Within optB88-vdW, C15 ZrFe2 (Fd-3m) (-0.75% uniaxial strain along [110]) is found to have a density of states within about 0.2 eV of the Fermi level of 1.040 states/eV per atom, a spin polarisation near the Fermi level of -18.85 % and a largest spin moment on one atom of 1.638 μB. Measurements on ZrFe2 (Fd-3m) find an ordered moment of 2.11 μB (for Fe, leaving out a diffuse negative magnetisation, at 4.2 K, by polarised neutron diffraction, on a single crystal).
Within PW91, Mn2Cu3 (C2/m) is found to have a density of states within about 0.2 eV of the Fermi level of 0.742 states/eV per atom, a spin polarisation near the Fermi level of -23.00 % and a largest spin moment on one atom of 2.933 μB.
CdZn2O3 (Cm) was studied in GGA-PBEsol, where its shortest distance from Zn to its first shell of neighbours equals 1.931 Å and its longest distance from Zn to its first shell of neighbours equals 2.037 Å.
IrPtO4 (Cmmm) was studied in MACE-MPA-0 (machine-learned potential), where its volume equals 11.2 Å³/atom.
Zr4MoC5 (R-3m) (+1.6% axial strain in the [0001] direction) was studied in r²SCAN, where its density of states within about 0.2 eV of the Fermi level equals 0.213 states/eV per atom, its energy relative to the unstrained cell equals 3.886 meV/atom and its uniaxial stress, positive in tension equals 6.506 GPa.
zinc-blende Si0.5Ge0.5 was studied in GFN1-xTB (tight binding), where its volume equals 23.1 Å³/atom.
Within GGA-PBEsol, ordered Ti0.5Zr0.5N (P-6m2) is found to have a density of 6.562 g/cm³, a mean distance to the nearest neighbour of 2.176 Å, a lattice constant a of 3.048 Å, a lattice constant c of 5.255 Å and a mean distance from the Ti site to its 6 nearest neighbours of 2.156 Å.
Within PBE+D3(BJ), Hf3TiS3Se5 (P3m1) is found to have a density of 6.639 g/cm³, a mean distance to the nearest neighbour of 2.576 Å, a lattice constant a of 3.624 Å, a lattice constant c of 23.62 Å and a mean distance from the Ti site to its 6 nearest neighbours of 2.574 Å.
Within CHGNet 0.3.0 (machine-learned potential), Fe2PtNi (Pmm2) ((010) biaxial strain, ε = -1.5%) is found to have an energy relative to the unstrained cell of 2.038 meV/atom and a mean in-plane stress, positive in tension of -1.909 GPa.
Within SevenNet-0 (machine-learned potential), D022 NbAl3 (I4/mmm) (+1.2% uniaxial strain along [001]) is found to have an energy relative to the unstrained cell of 0.955 meV/atom and a uniaxial stress, positive in tension of 1.624 GPa.
ordered Hf0.375Ti0.625N (P4/mmm) was studied in BLYP (remark: doubtful: it includes the strain energy of another functional's geometry), where its energy relative to the Pmmm order equals 1.750 meV/atom.
ordered Zr0.125Ti0.875Si (Pmmm) was studied in PET-OMAD-S (machine-learned potential) (remark: without LO-TO splitting), where its top optical phonon equals 382 cm-1.
ScNbO4 (Cmmm) (strained +2.25% in shear between [001] and [100]) was studied in HSE, where its calculated smallest direct gap equals 3.570 eV. When unstrained ScNbO4 (monoclinic wolframite-type, P2/c) is measured, the band gap is 4.8 eV (powder, UV-vis diffuse reflectance).
Within WC, ScCr2 (P63/mmc) is found to have a volume of 14.4 Å³/atom.
InB7P8 (Pmm2) (external pressure of 3 GPa) was studied in PBE+D3(BJ), where its density of states within about 0.4 eV of the Fermi level equals 0.097 states/eV per atom.
Within GGA-PBE, Al2B3N3P2 (Cm) (external pressure of 5 GPa) is found to have a calculated band gap of 0.66 eV.
Within DFT-LDA, Zn2SSe (P3m1) (+1% biaxial strain in the (0001) plane) is found to have an energy relative to the unstrained cell of 1.910 meV/atom and a mean in-plane stress, positive in tension of 1.495 GPa.
TaVSe5 (P2/m) was studied in GGA-PBEsol, where its volume equals 26.9 Å³/atom.
RuAgO3 (Fd-3m) was studied in DFT-LDA, where its density of states within about 0.4 eV of the Fermi level equals 0.767 states/eV per atom.
In2Ge2O7 (Fd-3m) ((001) biaxial strain, ε = +2.4%) was studied in GGA-PBEsol, where its volume equals 10.9 Å³/atom. In experiments on unstrained In2Ge2O7 (C2/m), the volume is 12.54 Å³/atom (diffraction).
BiCuSeO (P4/nmm) (-1.6% axial strain in the [100] direction) was studied in PET-MAD-S 1.6 (machine-learned potential), where its volume equals 17.3 Å³/atom.
Within r²SCAN+D3(BJ), BiInSe2Te (R3m) is found to have a calculated band gap of 0.64 eV.
CdS (P63mc) (-0.75% uniaxial strain along [0001]) was studied in GGA-PBEsol, where its energy relative to the unstrained cell equals 0.356 meV/atom and its uniaxial stress, positive in tension equals -0.512 GPa.
Within GGA-PBE, Sc2InGaO6 (Cm) (-1.5% uniaxial strain along [010]) is found to have a volume of 12.2 Å³/atom.